Calculated properties

C14 TaMn₂
functional: optB86b-vdW
volume: 12.9 Å3/atom
experiment: volume 13.26 Å³/atom (diffraction)

IrSb₃ (iridium triantimonide) in Im3̄
functional: r2SCAN0
volume: 24.7 Å3/atom
experiment: volume 24.76 Å³/atom (diffraction)

elemental barium-I
functional: vdW-DF2
volume: 64.2 Å3/atom
experiment: volume 62.50 Å³/atom (5 K, diffraction)

rock-salt yttrium monosulphide in Fm3̄m
functional: r2SCAN, at 300 K with vibrations
volume: 21.4 Å3/atom
experiment: volume 20.65 Å³/atom (diffraction)

Heusler LiPd₂Ge
functional: optB88-vdW
volume: 14.0 Å3/atom

L12 Mn3Ir in Pm-3m
functional: DFT (LDA)
volume: 11.3 Å3/atom

D022 TaPd3 in I4/mmm
functional: DFT-PBE
volume: 15.5 Å3/atom
experiment: volume 15.01 Å³/atom (diffraction)

K₂AgIn₃Se₆ in C2/c
functional: rVV10
volume: 31.2 Å3/atom
experiment: volume 29.69 Å³/atom (293 K, diffraction)